| formula | space group | case | method | remark | result | experiment |
|---|---|---|---|---|---|---|
| Ag2InBS4 | I-4 | (100) surface plane | DFT (r2SCAN) | - | surface energy per unit area 0.7 J/m² | - |
| MnZnGe | P4/nmm | - | DFT (r2SCAN) | - | formation energy from the elements -0.1 eV per atom | - |
| orthorhombic Y2W3O12 | Pbcn | interstitial Ag | r²SCAN, against HSE06's band edges | - | donor depth below Ec 1.26 eV; acceptor charge transition level referenced to the VBM 5.04 eV; trap depth of the deepest defect level, relative to the nearest band edge 1.26 eV | - |
| RbGaSe2 | C2/c | - | r²SCAN+rVV10 | - | compression modulus 18 GPa | - |
| Al2AsP | P-4m2 | (112) surface plane | the study of adsorption in HSE06+D4 (starting from r²SCAN's structures) | at this coverage | hydrogen adsorption energy E_ads at the HSE06-D4 level 0.66 eV | - |
| SrRhBi2 | Immm | (103) surface plane | r²SCAN+rVV10 | - | WF 3.5 eV | - |
| NiSn | P63/mmc | - | DFT (r2SCAN) | - | V/N 17 Å3/atom | volume 18.18 Å³/atom (diffraction) |
| Mg3WO6 | R3 | - | DFT (r2SCAN) | - | computed bandgap energy 3.8 eV | - |
| SmInS3 | Pnma | - | DFT (r2SCAN) | - | mass density 5.68 g/cm^3; energy relative to competing phases 74 meV atom⁻¹ | SmInS3 (orthorhombic, Pbam): density 5.04 g/cm³ (X-ray density) |
| Cs7TlPd4I24 | I-42m | - | HSEsol | - | computed bandgap energy 1.4 eV | - |
| scandium orthovanadate | P2/c | - | hybrid DFT (HSE06) | - | computed Eg^dir 3.66 eV; mass density 4.34 g/cm^3; energy relative to competing phases 85 meV atom⁻¹ | ScVO4 (I41/amd): optical gap 3.49 eV (77 K, lowest band of the luminescence excitation spectrum), density 3600 kg/m³ |
| CsSb2S4 | P-1 | - | r²SCAN+rVV10 | - | mass density 4.25 g/cm^3; energy relative to competing phases -13 meV atom⁻¹; cohesion energy 3.32 eV per atom | - |